Simulation summary

1. HfSSe (space group P3m1): HSE06 theoretical VBM–CBM gap 1.4 eV
2. ordered Hf0.5Zr0.5NiSn (space group R3m), +1.5% biaxial strain in the (11-20) plane: MACE-MPA-0 (machine-learned potential) energy difference ΔE with respect to the unstrained lattice 6.260 meV per atom, mean in-plane stress σ∥ (positive = tensile) 3.380 GPa
3. ordered Mg0.5Zn0.5O (space group Pmm2): GGA-PBEsol GH 42.41 GPa, VRH-averaged elastic modulus E 115.0 GPa
4. GaSbCl3I3 (space group P3): PBE+D3(BJ) (remark: without LO-TO splitting) highest phonon wavenumber at q = 0 (without LO–TO splitting) 263 cm⁻¹
5. KLaMg2O4 (space group P4/mmm), +3% biaxial strain in the (001) plane: GGA-PBEsol mean in-plane stress σ∥ (positive = tensile) 8.441 GPa
6. Mg2ScV (space group Pmmm), spins ferromagnetic: GGA-PBE a-axis length 3.877 Å, b 4.434 Å, c-axis length 4.813 Å, crystal density 2.900 g/cm3, mean NN distance 2.945 Å
7. ordered WS0.5Se1.5 (space group P-6m2), P-6m2 order with 20% unlike pairs: PET-OMat-S+D3(BJ) (machine-learned potential) cell volume per atom 19 Å^3/atom
8. ordered Si0.5Ge0.5 (space group Pmma), -3% biaxial strain in the (010) plane: AM05 cell volume per atom 21 Å^3/atom
9. BiNbO4 (space group P-1): GGA-PBEsol ε(0) 50 [experiment: BiNbO4 (Pnna): static permittivity 41 (ceramic, sintered at 920 C with ZnO-B2O3 aid, microwave frequency)]
10. NiAs-type SnCu (space group P63/mmc), +1.5% uniaxial strain along [0001]: GGA-PBE density of states N(E) averaged over approximately EF ± 0.2 eV 0.339 states/eV per atom, ⟨vF⟩ 10.95 10⁵ m/s, uniaxial stress σ (positive in tension) 1.839 GPa
11. ordered TiGe0.25Si1.75 (space group C2), +3% uniaxial strain along [001], other dimensions held: GGA-PBEsol (remark: doubtful: the average over energy may be far from the value at the Fermi level itself, and can even change the other way) density of states N(E) averaged over approximately EF ± 0.4 eV 0.363 states/eV per atom
12. Ta2VN3 (space group P-6), -0.75% biaxial strain in the (0001) plane: GGA-PBE energy difference ΔE with respect to the unstrained lattice 2.695 meV per atom, mean in-plane stress σ∥ (positive = tensile) -4.971 GPa
13. TaRhCo2 (space group P4/mmm): GGA-PBEsol a-axis length 3.704 Å, c-axis length 3.645 Å, crystal density 13.34 g/cm3, mean NN distance 2.598 Å, shortest Ta–neighbor distance in the first coordination shell 2.598 Å, maximum first-shell Ta–neighbour separation r_max 2.619 Å
14. Sr3HfTi2O9 (space group Cmmm), +2% biaxial strain in the (001) plane: MACE-MPA-0 (machine-learned potential) energy difference ΔE with respect to the unstrained lattice 10.62 meV per atom, mean in-plane stress σ∥ (positive = tensile) 6.281 GPa
15. 2H-SiC (space group P63mc), +0.75% biaxial strain in the (0001) plane: Vashishta (force field) (remark: without LO-TO splitting) highest phonon wavenumber at q = 0 (without LO–TO splitting) 1001 cm⁻¹ [experiment: unstrained SiC (3-layer polytype, F-43m): highest zone-centre phonon 795 cm⁻¹ (Raman)]
16. ZrPtS4 (space group P2/m), -1.6% biaxial strain in the (100) plane: PBE+D3(BJ) a-axis length 5.699 Å, b 3.551 Å, c-axis length 5.732 Å, crystal density 5.943 g/cm3, mean NN distance 2.443 Å, shortest Zr–neighbor distance in the first coordination shell 2.536 Å
17. Ti2VC2N (space group I4mm): PW91 density of states N(E) averaged over approximately EF ± 0.2 eV 0.430 states/eV per atom
18. TaSi7C8 (space group R3m): PET-OMat-S (machine-learned potential) GH 131.3 GPa, VRH-averaged elastic modulus E 324.1 GPa, C11 430.6 GPa, C12 96.50 GPa, C13 76.51 GPa, C33 472.1 GPa
19. AlCd2 (space group I4/mmm), on the lattice of AlAu2: GGA-PBEsol wavenumber of the lowest-lying optical phonon at the Brillouin zone centre (negative if imaginary) 140.7 cm⁻¹
20. ordered MgS0.875Se0.125 (space group P3m1), +0.5% uniaxial strain along [0001]: PET-OMat-S (machine-learned potential) cell volume per atom 24 Å^3/atom
21. W2MoReS8 (space group Imm2): GFN1-xTB (tight binding) (remark: doubtful: it relaxed to a cell whose proportions differ from the given one's by over 8%; without LO-TO splitting) highest phonon wavenumber at q = 0 (without LO–TO splitting) 439 cm⁻¹
22. ordered Al0.5In0.5 (space group Fd-3m): PET-OMAD-S (machine-learned potential) ΔE relative to the P4/mmm configuration 8.572 meV per atom
23. YSc2N3 (space group P21/m): GGA-PBE ΔE relative to the P2/m configuration -15.59 meV per atom
24. Al4P2BiSb (space group Pmm2), -1.2% uniaxial strain along [010]: MACE-MPA-0 (machine-learned potential) wavenumber of the lowest-lying optical phonon at the Brillouin zone centre (negative if imaginary) 54.40 cm⁻¹
25. B2NP (space group P3m1): PET-OMat-S (machine-learned potential) (remark: without LO-TO splitting) highest phonon wavenumber at q = 0 (without LO–TO splitting) 959 cm⁻¹
26. MnFeNi6 (space group Fm-3m), -2.25% biaxial strain in the (001) plane, other dimensions held: GGA-PBEsol net magnetic moment μ 1.2 μB per atom
27. zinc-blende GaSb (space group F-43m): PBE0 theoretical VBM–CBM gap 1.4 eV [experiment: band gap 0.81 eV (zincblende, 4 K)]
28. In4GaAlN6 (space group P3m1): r²SCAN enthalpy of formation -0.4 eV/atom
29. ScInSe3 (space group P3m1): PBE+D3(BJ) wavenumber of the lowest-lying optical phonon at the Brillouin zone centre (negative if imaginary) 17.29 cm⁻¹
30. ordered LiFeP0.5As0.5 (space group P4mm), +1% biaxial strain in the (110) plane: GGA-PBEsol a-axis length 3.716 Å, c-axis length 6.046 Å, crystal density 4.606 g/cm3, mean NN distance 2.383 Å, shortest Li–neighbor distance in the first coordination shell 2.665 Å, maximum first-shell Li–neighbour separation r_max 2.831 Å
31. HfTe2 (space group P-3m1): optB88-vdW wavenumber of the lowest-lying optical phonon at the Brillouin zone centre (negative if imaginary) 94.74 cm⁻¹
32. cubic SbNa3 (space group Fm-3m): HSE06@PBE theoretical Eg (direct) 1.080 eV [experiment: SbNa3 (hexagonal, Na3As type, P63/mmc): band gap 1.1 eV (n-type)]